[PBE+D3(BJ)] Ge2SiN4 [Pm], +1% (001) biaxial strain (remark: doubtful): harmonic mean of the directional hole effective masses = 1.775 m_0
[PBEsol] Pb2ZrTiO6 [Pmm2], +1% biaxial strain in the (001) plane (remark: doubtful): harmonic mean of the directional hole effective masses = 0.531 m_0
[PBE] Cu2PbO2 [C2/c], +2.25% shear, axes [100] and [010] (remark: doubtful): harmonic mean of the directional hole effective masses = 1.402 m_0
[LAK] ordered Zr0.25Hf0.75O2 [Immm]: harmonic mean of the directional hole effective masses = 1.952 m_0
[PBEsol] ordered WSe1.5S0.5, two-dimensional (2D) nanosheet, ε_biax = +1% in plane: harmonic mean of the directional hole effective masses = 0.427 m_0, elastic strain energy = 2.718 meV/atom, mean in-plane stress (σxx + σyy)/2 (negative in compression) = 1.543 N/m
[PBE] AlSb: harmonic mean of the directional hole effective masses = 0.163 m_0 [lab value: hole mass = 0.4 m_e (mean value)]
[r2SCAN] ordered Ga0.75Al0.25As0.75Sb0.25 [Cm], ε_[001] = -1.6%, uniaxial: harmonic mean of the directional hole effective masses = 0.141 m_0, elastic strain energy = 2.273 meV/atom, σ (uniaxial, tension positive) = -1.802 GPa
[PBE] Zr3GeO8 [Pmmm], ε_[010] = +3%, uniaxial: harmonic mean of the directional hole effective masses = 2.257 m_0, elastic strain energy = 10.10 meV/atom, σ (uniaxial, tension positive) = 8.852 GPa
[LDA (VWN)] Sc2Ge2Se5 [P-3m1]: harmonic mean of the directional hole effective masses = 0.682 m_0
[GLLB-SC] ordered ZrS1.5Se0.5 [P3m1]: harmonic mean of the directional hole effective masses = 0.373 m_0
[LDA (VWN)] Cd2ZnS3 [P3m1]: harmonic mean of the directional hole effective masses = 0.291 m_0
[TASK] GaAlO3 [R3m], -0.8% (11-20) biaxial strain: harmonic mean of the directional hole effective masses = 0.886 m_0
[PBEsol] LiBiO3 [R-3]: harmonic mean of the directional hole effective masses = 3.149 m_0, shear modulus (VRH average) = 20.01 GPa, modulus of elasticity (Hill average) = 54.49 GPa, energy relative to the R-3c phase = 1.43 meV/atom, Poisson's ratio from the Hill-averaged bulk and shear moduli = 0.362
[PBE+D3(BJ)] AlB7N8 [Cmm2], ε_[100] = -0.5%, uniaxial: harmonic mean of the directional hole effective masses = 1.293 m_0, elastic strain energy = 0.542 meV/atom, σ (uniaxial, tension positive) = -3.489 GPa
[LDA] HfSn2S5Se [P3m1]: harmonic mean of the directional hole effective masses = 0.536 m_0
[LDA] ScSbSe2Te [R3m], ε_[1-100] = +1.5%, uniaxial: harmonic mean of the directional hole effective masses = 0.382 m_0, elastic strain energy = 1.304 meV/atom, σ (uniaxial, tension positive) = 1.080 GPa
[r2SCAN] rocksalt KBr [Fm-3m], at 1 gigapascals: harmonic mean of the directional hole effective masses = 1.306 m_0, m.p. = 1106 K [lab value: KBr (Fm-3m) at ambient pressure: melting point = 1007 K (CRC Handbook value)]
[AM05] Li2ZrMoO6 [R3] (remark: doubtful): harmonic mean of the directional hole effective masses = 2.857 m_0
[r2SCAN] BaMoS4 [I41/a], ε = -3% along [001], all other strain components zero: harmonic mean of the directional hole effective masses = 1.255 m_0, elastic strain energy = 4.336 meV/atom, σ (uniaxial, tension positive) = -1.576 GPa
[mBJ] K2NiF4-type Sr2SnO4 [I4/mmm], (110) biaxial strain, ε∥ = +1.6%, ε⊥ = 0 (remark: doubtful): harmonic mean of the directional hole effective masses = 1.797 m_0
[GLLB-SC] HfSi4C5 [I-4]: harmonic mean of the directional hole effective masses = 1.398 m_0
[revPBE] AlVC2 [R3m] (remark: doubtful): harmonic mean of the directional hole effective masses = 1.324 m_0
[PBE] HfSiC2 [R3m], ε = +1.5% along [1-100], all other strain components zero: harmonic mean of the directional hole effective masses = 1.088 m_0, elastic strain energy = 2.505 meV/atom, σ (uniaxial, tension positive) = 4.080 GPa
[r2SCAN+D3(BJ)] Rb5NaSe3 [P-62m] (remark: doubtful): harmonic mean of the directional hole effective masses = 0.926 m_0